First-principles data

Q: What does DFT-HSE06 give for tetragonal Sc5Co4Pb (P4/mmm, No. 123) (remark: doubtful: it relaxed to a cell whose proportions differ from the given one's by over 8%)?
A: The computed VBM–CBM gap is 0.0 eV.

Task: estimate the revTPSS result for a sheet of WMoS3Se (+2% uniaxial strain in its plane, at right angles to a shortest lattice vector) (remark: doubtful).
Answer: conduction band minimum below the vacuum level 4.3 eV

Q: What does SevenNet-0 (machine-learned potential) give for K2SrPbSi2O7 (P3)?
A: The ΔH_f is -2.4 eV/atom.

Task: estimate the BEEF-vdW result for orthorhombic Sn3Si3C4Ge2 (Pmm2, No. 25).
Answer: ΔH_f 0.3 eV/atom

Q: What does HISS give for hexagonal RbPuCO5 (P6_3/mmc, No. 194)?
A: The computed VBM–CBM gap is 6.1 eV.

Q: What does HSE06+D3 give for trigonal AlInSi2O6 (P312, No. 149)?
A: The density ρ is 3.744 g cm⁻³, the mean NN distance is 1.761 Å, the cell length a is 5.026 Å, the c lattice constant is 5.961 Å and the average O-site bond length (first coordination sphere) is 1.677 Å.

Q: What does r2SCAN+SOC give for SrAg4Zn (P-6m2) (+3% biaxial strain in the (0001) plane)?
A: The atomic volume is 22 Å3/atom.

In the lab, InBi (P4/nmm) shows a volume of 29.88 Å³/atom (diffraction).
Q: What does DFT-HSE06 give for hexagonal InBi (P-6m2, No. 187) (remark: doubtful: it relaxed to a cell whose proportions differ from the given one's by over 8%)?
A: The atomic volume is 29 Å3/atom.

Task: estimate the DFT-PBEsol result for BaZn2Si2O7 (Cmcm) (+4.5% shear strain between [100] and [001]).
Answer: strong-absorption onset (α = 10 μm⁻¹) 5.118 eV, reflectivity at 589 nm 8.374 %, refractive index at a wavelength of 589 nm 1.814, extinction coefficient k at 589 nm 0.000, refractive index at a wavelength of 193 nm 2.082 and extinction coefficient k at 193 nm 0.336

When unstrained AuCuZn2 (Fm-3m) is measured, the volume is 14.38 Å³/atom (diffraction).
Task: estimate the DFT-HSE06 result for orthorhombic AuCuZn2 (Pmmn, No. 59) (-0.8% biaxial strain parallel to (001)).
Answer: atomic volume 14 Å3/atom

Task: estimate the PET-OMat-S (machine-learned potential) result for rhombohedral Zr2AuGa3 (R-3m, No. 166).
Answer: ΔH_f -0.5 eV/atom

Q: What does DFT-HSE06 give for cubic NaTaO3 (Pm-3m)?
A: The bulk modulus K is 217 GPa.